Calculated properties

DFT-PBEsol gives CuRuW2 in Cmmm (with the lattice vectors of W2RuPt) a ρ(300 K) of 17.6 μΩ cm.

DFT (r2SCAN) gives CaPdZnGa in R3m a ρ(300 K) of 29.0 μΩ cm.

DFT (r2SCAN) gives La2Y2Sn2O in I4/mmm a ρ(300 K) of 144.1 μΩ cm.

DFT (r2SCAN) predicts that L12 NiAu3 in Pm-3m has a ρ(300 K) of 5.8 μΩ cm.

DFT (r2SCAN) gives Zn2RhCa in R3m (with the lattice vectors of CaAgZn2) a ρ(300 K) of 23.8 μΩ cm.

DFT-PBEsol predicts that La2PdCuGe2 in P-6m2 has a ρ(300 K) of 75.1 μΩ cm.

DFT (r2SCAN) gives Zn2Ba3 in P-3m1 a ρ(300 K) of 135.1 μΩ cm.

DFT (r2SCAN) predicts that AlZnY2 in Fm-3m has a ρ(300 K) of 30.0 μΩ cm.

DFT (r2SCAN) predicts that HfMoGa in Imma has a ρ(300 K) of 29.1 μΩ cm.

DFT-PBEsol predicts that InPd5Se in P4/mmm has a ρ(300 K) of 22.4 μΩ cm.

DFT-PBEsol gives Zn2SrBa in P4/mmm a ρ(300 K) of 27.1 μΩ cm.

DFT (r2SCAN) predicts that Sn2Al3RuY3 in P-62m (with the lattice vectors of Sc3RuAl3Sn2) has a ρ(300 K) of 59.8 μΩ cm.

DFT (r2SCAN) gives TaMoN in P4/nmm a ρ(300 K) of 12.7 μΩ cm.

DFT (r2SCAN) gives fluorite-type lanthanum dihydride in Fm-3m (+3% isotropic strain within the (110) plane) a ρ(300 K) of 25.2 μΩ cm. When unstrained LaH2 (Fm-3m) is measured, the resistivity is 30 μΩ cm (295 K).

DFT (r2SCAN) predicts that ZnZr6P2 in P-62m has a ρ(300 K) of 60.8 μΩ cm.

DFT (r2SCAN) predicts that Zr2HfN in Immm (on the lattice of Zr2TiN) has a ρ(300 K) of 30.1 μΩ cm.